Simulation summary

At the HSE06 hybrid DFT level, hexagonal Na3Bi (P63/mmc) shows a calculated minimum direct energy gap of 0.237 eV. Measurements on Na3Bi (monolayer (single triple layer), (001) oriented, P63/mmc) find a band gap of 0.44 eV (monolayer, film, 5 K, scanning tunnelling spectroscopy).